First-principles data

At the DFT-r2SCAN level, RuTi₂S₄ in No. 12 shows a shear modulus of 67.3 GPa, a Young's modulus of 170 GPa, a Poisson ratio of 0.26, a density of 4.73 g/cm³, a hydrostatic bulk modulus of 117 GPa and a universal anisotropy index of 0.49.
According to DFT-r2SCAN, ZnCo₂Ti in No. 225 has a shear modulus of 86.8 GPa, a Young's modulus of 218 GPa, a Poisson ratio of 0.25, a density of 7.86 g/cm³, a hydrostatic bulk modulus of 147 GPa and a universal anisotropy index of 0.49.
At the DFT-r2SCAN level, Cu₆Pd₆Y in No. 71 shows a shear modulus of 55.5 GPa, a Young's modulus of 149 GPa, a Poisson ratio of 0.34, a density of 9.96 g/cm³, a hydrostatic bulk modulus of 159 GPa and a universal anisotropy index of 0.15.
At the DFT-r2SCAN level, Ti₄Pd₃CaO₁₂ in No. 204 shows a shear modulus of 107 GPa, a Young's modulus of 279 GPa, a Poisson ratio of 0.30, a density of 5.86 g/cm³, a hydrostatic bulk modulus of 232 GPa and a universal anisotropy index of 0.13.
At the DFT-r2SCAN level, Ir₂Ca₂Si in No. 15 shows a shear modulus of 43.6 GPa, a Young's modulus of 115 GPa, a Poisson ratio of 0.32, a density of 8.11 g/cm³, a hydrostatic bulk modulus of 101 GPa and a universal anisotropy index of 0.51.
At the DFT-r2SCAN level, TiLa₂CaO₆ in No. 14 shows a shear modulus of 69.9 GPa, a Young's modulus of 181 GPa, a Poisson ratio of 0.30, a density of 5.65 g/cm³, a hydrostatic bulk modulus of 150 GPa and a universal anisotropy index of 0.26.
According to DFT-r2SCAN, Sn₂Hf₂Sc₂C in No. 139 has a shear modulus of 51.0 GPa, a Young's modulus of 131 GPa, a Poisson ratio of 0.28, a density of 7.84 g/cm³, a hydrostatic bulk modulus of 99.9 GPa and a universal anisotropy index of 1.4.
At the DFT-r2SCAN level, ZnMgBaSi₂ in No. 119 shows a shear modulus of 45.2 GPa, a Young's modulus of 108 GPa, a Poisson ratio of 0.19, a density of 4.27 g/cm³, a hydrostatic bulk modulus of 58.9 GPa and a universal anisotropy index of 0.13.
According to DFT-r2SCAN, Mn₂TiB₄ in No. 71 has a shear modulus of 220 GPa, a Young's modulus of 506 GPa, a Poisson ratio of 0.15, a density of 5.61 g/cm³, a hydrostatic bulk modulus of 238 GPa and a universal anisotropy index of 0.11.
At the DFT-r2SCAN level, Ce2Ir3Si5 in Ibam shows a shear modulus of 87.9 GPa, a Young's modulus of 223 GPa, a Poisson ratio of 0.27, a density of 9.73 g/cm³, a hydrostatic bulk modulus of 159 GPa and a universal anisotropy index of 0.13.
At the DFT-r2SCAN level, La2TiIr4Si3 in P-4m2 shows a shear modulus of 67.5 GPa, a Young's modulus of 179 GPa, a Poisson ratio of 0.32, a density of 10.9 g/cm³, a hydrostatic bulk modulus of 169 GPa and a universal anisotropy index of 0.08.
At the DFT-r2SCAN level, Mg2Pt3Al2 in R-3m shows a shear modulus of 71.1 GPa, a Young's modulus of 181 GPa, a Poisson ratio of 0.27, a density of 9.99 g/cm³, a hydrostatic bulk modulus of 130 GPa and a universal anisotropy index of 0.11.
According to DFT-r2SCAN, quaternary Heusler SnRhCoMn has a shear modulus of 75.7 GPa, a Young's modulus of 197 GPa, a Poisson ratio of 0.30, a density of 9.64 g/cm³, a hydrostatic bulk modulus of 168 GPa and a universal anisotropy index of 1.0.
At the DFT-r2SCAN level, V₆SiC₄ in No. 63 shows a shear modulus of 153 GPa, a Young's modulus of 382 GPa, a Poisson ratio of 0.25, a density of 5.67 g/cm³, a hydrostatic bulk modulus of 253 GPa and a universal anisotropy index of 0.23.
According to DFT-r2SCAN, Mo₂W₃Ta₂ in No. 166 has a shear modulus of 120 GPa, a Young's modulus of 313 GPa, a Poisson ratio of 0.31, a density of 16.1 g/cm³, a hydrostatic bulk modulus of 274 GPa and a universal anisotropy index of 0.20.
According to DFT-r2SCAN, Al₄GaPt₃Y₂ in No. 115 has a shear modulus of 25.0 GPa, a Young's modulus of 70.4 GPa, a Poisson ratio of 0.41, a density of 8.48 g/cm³, a hydrostatic bulk modulus of 124 GPa and a universal anisotropy index of 1.3.
In experiments on FeVO4 (phase not stated), the density is 3.65 g/cm³ (crystalline phase). In experiments on FeVO4 (P2/c), the bulk modulus is 174 GPa (high-pressure powder XRD). According to r2SCAN+U, CrVO4-type ferric vanadate has a shear modulus of 56.5 GPa, a Young's modulus of 143 GPa, a Poisson ratio of 0.26, a density of 3.96 g/cm³, a hydrostatic bulk modulus of 94.8 GPa and a universal anisotropy index of 0.35.
At the r2SCAN+rVV10 level, Al₂Sr₂BaSb₄ in No. 12 shows a shear modulus of 18.2 GPa, a Young's modulus of 46.3 GPa, a Poisson ratio of 0.28, a density of 4.82 g/cm³, a hydrostatic bulk modulus of 34.1 GPa and a universal anisotropy index of 0.55.
According to DFT-r2SCAN, BaAu3Ge in P4/nmm has a shear modulus of 22.5 GPa, a Young's modulus of 61.2 GPa, a Poisson ratio of 0.36, a density of 11.3 g/cm³, a hydrostatic bulk modulus of 71.9 GPa and a universal anisotropy index of 1.4.
At the DFT-r2SCAN level, Ga₃TaZr₄ in No. 140 shows a shear modulus of 61.3 GPa, a Young's modulus of 158 GPa, a Poisson ratio of 0.29, a density of 8.12 g/cm³, a hydrostatic bulk modulus of 126 GPa and a universal anisotropy index of 0.48.
At the DFT-r2SCAN level, NiW₂B₂ in No. 71 shows a shear modulus of 210 GPa, a Young's modulus of 524 GPa, a Poisson ratio of 0.25, a density of 14.5 g/cm³, a hydrostatic bulk modulus of 347 GPa and a universal anisotropy index of 0.18.
According to r2SCAN+rVV10, PdNb₂Te₆ in No. 12 has a shear modulus of 16.9 GPa, a Young's modulus of 43.2 GPa, a Poisson ratio of 0.28, a density of 7.15 g/cm³, a hydrostatic bulk modulus of 29.3 GPa and a universal anisotropy index of 2.2.
At the DFT-r2SCAN level, barium hexafluorotitanate (BaTiF₆) in No. 225 shows a shear modulus of 14.9 GPa, a Young's modulus of 40.2 GPa, a Poisson ratio of 0.35, a density of 2.78 g/cm³, a hydrostatic bulk modulus of 44.3 GPa and a universal anisotropy index of 13.
Experimentally, RuAl2 (Fddd) has a density of 6.206 g/cm³ (X-ray). At the DFT-r2SCAN level, RuAl2 in Fddd shows a shear modulus of 115 GPa, a Young's modulus of 286 GPa, a Poisson ratio of 0.24, a density of 6.24 g/cm³, a hydrostatic bulk modulus of 183 GPa and a universal anisotropy index of 0.28.
According to DFT-r2SCAN, V₄Ag₃O₁₂ in No. 1 has a shear modulus of 23.0 GPa, a Young's modulus of 62.3 GPa, a Poisson ratio of 0.35, a density of 4.91 g/cm³, a hydrostatic bulk modulus of 57.6 GPa and a universal anisotropy index of 3.1.
At the DFT-r2SCAN level, GaInV₄C₂ in No. 187 shows a shear modulus of 122 GPa, a Young's modulus of 298 GPa, a Poisson ratio of 0.22, a density of 6.84 g/cm³, a hydrostatic bulk modulus of 177 GPa and a universal anisotropy index of 0.06.
According to r2SCAN+rVV10, Sn₂Bi₂Te₅ in No. 164 has a shear modulus of 22.3 GPa, a Young's modulus of 55.0 GPa, a Poisson ratio of 0.23, a density of 7.11 g/cm³, a hydrostatic bulk modulus of 33.2 GPa and a universal anisotropy index of 1.7.
At the DFT-r2SCAN level, Rh5Zn4Ga in P4/mmm shows a shear modulus of 89.5 GPa, a Young's modulus of 234 GPa, a Poisson ratio of 0.31, a density of 10.5 g/cm³, a hydrostatic bulk modulus of 200 GPa and a universal anisotropy index of 0.38.
According to DFT-r2SCAN, IrRh₂Mg in No. 44 has a shear modulus of 105 GPa, a Young's modulus of 273 GPa, a Poisson ratio of 0.30, a density of 12.3 g/cm³, a hydrostatic bulk modulus of 224 GPa and a universal anisotropy index of 0.21.
According to r2SCAN+rVV10, C8H20AlNO in P-1 has a shear modulus of 5.5 GPa, a Young's modulus of 14.2 GPa, a Poisson ratio of 0.28, a density of 1.14 g/cm³, a hydrostatic bulk modulus of 10.5 GPa and a universal anisotropy index of 1.8.
According to DFT-r2SCAN, Pd₂NbTaB₂ in No. 38 has a shear modulus of 124 GPa, a Young's modulus of 319 GPa, a Poisson ratio of 0.29, a density of 11.3 g/cm³, a hydrostatic bulk modulus of 248 GPa and a universal anisotropy index of 1.0.
According to DFT-r2SCAN, ZrScSr₂O₆ in No. 14 has a shear modulus of 67.5 GPa, a Young's modulus of 174 GPa, a Poisson ratio of 0.29, a density of 4.90 g/cm³, a hydrostatic bulk modulus of 139 GPa and a universal anisotropy index of 0.10.